We ran r²SCAN0 on ordered Cd0.4Hg0.4Zn0.2Se in #44 and found that its calculated E_g^dir is 1.719 eV. We ran PBEsol on NaLi2F3 (sodium lithium fluoride) in #10 (-0.5% biaxial strain in the (010) plane) and found that its cell parameter a is 5.191 Å, its b lattice parameter is 3.010 Å, its lattice constant c is 7.343 Å, its ρ_calc is 2.717 g/cm³, its mean nearest-neighbour distance is 2.080 Å and its minimum first-shell distance around Na is 2.152 Å. When NaAlSi in P4/nmm is calculated with r2SCAN, the bulk modulus is 44 GPa. In experiments on GaN (F-43m), the highest zone-centre phonon is 552 cm⁻¹. When zinc-blende GaN is calculated with PBE (remark: without LO-TO splitting), the highest-frequency Γ mode without LO–TO splitting is 556 1/cm. We ran PBE+U on BaSrFeF6 in Aea2 and found that its maximum local spin moment is 3.780 Bohr magnetons. We ran MACE-MPA-0+D3(BJ) (machine-learned potential) on InGaPAs in Pmm2 and found that its lowest zone-center optical phonon frequency (negative if imaginary) is 68.21 1/cm. We ran PBE on TiSiC2 in #160 and found that its direction-averaged hole mass m_h (harmonic mean) is 1.408 mₑ. We ran revPBE on Ag3SbTe4 in #221 (remark: doubtful: it includes the strain energy of another functional's geometry) and found that its formation energy per atom is 0.11 eV atom⁻¹. We ran r²SCAN+D3(BJ) on K2NaGaAs2 (potassium sodium gallium arsenide) in #72 (remark: without LO-TO splitting) and found that its highest-frequency Γ mode without LO–TO splitting is 235 1/cm. We ran Stillinger-Weber (force field) on Zn3S2Te in #119 (-4.5% biaxial strain in the (001) plane) and found that its lowest zone-center optical phonon frequency (negative if imaginary) is 87.40 1/cm. We ran r²SCAN+rVV10 on LaYSc2O6 (lanthanum yttrium scandium oxide) in #123 (remark: doubtful: it includes the strain energy of another functional's geometry) and found that its formation energy per atom is -3.57 eV atom⁻¹. Experiment gives Ag (P63/mmc) a volume of 17.81 Å³/atom (diffraction). We ran PBE on hcp Ag in P63/mmc and found that its atomic volume is 18.1 Å³ per atom. When V2GeO in #65 (at 12 GPa) is calculated with LDA, the density of states within about 0.2 eV of the Fermi energy is 0.585 states/eV per atom. We ran PBEsol on Li2SbPO6 in #148 and found that its ρ_calc is 4.932 g/cm³, its mean nearest-neighbour distance is 1.784 Å, its cell parameter a is 4.867 Å, its lattice constant c is 12.93 Å and its P-site bond length averaged over the 6 nearest neighbours is 1.722 Å. Experiment gives unstrained TiPbO3 (I4/m) a volume of 14.65 Å³/atom (293 K, diffraction). When pre-perovskite TiPbO3 in #87 (+2% biaxial strain in the (110) plane) is calculated with SevenNet-0 (machine-learned potential), the atomic volume is 15.7 Å³ per atom. We ran PET-MAD-S 1.6 (machine-learned potential) on Hf2GeSiO8 in C2/m and found that its lowest zone-center optical phonon frequency (negative if imaginary) is 75.26 1/cm. We ran PET-OMat-S+D3(BJ) (machine-learned potential) on SnZr2SrBa2O9 in #156 (at 12 GPa) and found that its atomic volume is 13.6 Å³ per atom. In the lab, Zn (P63/mmc) shows a = 2.664, c = 4.944 Å (hcp). When hcp Zn in #194 is calculated with PBE+D3(BJ) (remark: doubtful), the mean nearest-neighbour distance is 2.629 Å and the lattice constant c is 4.761 Å. We ran PET-OMAD-S (machine-learned potential) on SrAl2HfO6 (strontium aluminum hafnium oxide) in #123 (at 10 GPa) and found that its atomic volume is 9.5 Å³ per atom. We ran PET-OMat-S (machine-learned potential) on Cu6AlBi intermetallic in #25 and found that its bulk modulus is 96 GPa. We ran PBE+U on Na4Co2O5 (sodium cobalt oxide) in #14 and found that its atomic volume is 13.4 Å³ per atom. We ran WC on BaSrRu2O6 in Imm2 (+1% biaxial strain in the (001) plane) and found that its calculated VBM–CBM gap is 0.00 eV. We ran PBE+D3 on Ga5AlP6 (gallium aluminum phosphide) in #8 (-1% uniaxial strain along [010]) and found that its direction-averaged hole mass m_h (harmonic mean) is 0.228 mₑ. When ordered ZrCoAs0.5Sb0.5 in #160 is calculated with GW (G0W0@PBEsol), the calculated E_g^dir is 1.378 eV. When ordered Sc0.5Ga0.5N in #166 is calculated with LDA, the atomic volume is 10.0 Å³ per atom. We ran LDA on Ta3WC4 (tantalum tungsten carbide) in #15 (+0.8% uniaxial strain along [100]) and found that its density of states within about 0.4 eV of the Fermi energy is 0.326 states/eV per atom, its E_strain is 1.109 meV/atom and its σ_uniaxial (tensile > 0) is 4.035 GPa. When ordered SnS0.5Se0.5 in #166 is calculated with PBE, the C44 is 43.87 GPa, the Poisson's ratio (Voigt–Reuss–Hill average) is 0.250, the polycrystalline longitudinal sound velocity is 4.092 km s⁻¹, the polycrystalline shear wave velocity is 2.363 km s⁻¹ and the Debye temperature (elastic) is 261.6 K. When Co3TiHfGeSi3 in #6 (+4.5% shear strain between [010] and [001]) is calculated with WC, the density of states within about 0.2 eV of the Fermi energy is 0.678 states/eV per atom. In experiments on unstrained W0.5Mo0.5Se2 (alloy, P63/mmc), the smallest direct gap is 1.56 eV (optical absorption at room temperature). We ran HSE06+D3(BJ)-ATM on ordered W0.5Mo0.5Se2 in #59 (+1% uniaxial strain along [010]) and found that its calculated E_g^dir is 1.612 eV. We ran PBEsol on TaNaO2S in #123 and found that its lowest zone-center optical phonon frequency (negative if imaginary) is -133.5 1/cm. When CrKAs2O7 in #5 (-1.5% biaxial strain in the (001) plane) is calculated with PBEsol (remark: doubtful: the cells may differ in a second way, such as a distortion that only some of them made, so their differences needn't come from the stated change), the atomic volume is 17.9 Å³ per atom. When rock-salt InN in #225 is calculated with WC, the Hill-averaged shear modulus G_H is 101.9 GPa, the polycrystalline Young's modulus (Hill) is 254.0 GPa, the C11 is 271.6 GPa, the C12 is 114.0 GPa, the C44 is 121.1 GPa and the Poisson's ratio (Voigt–Reuss–Hill average) is 0.246.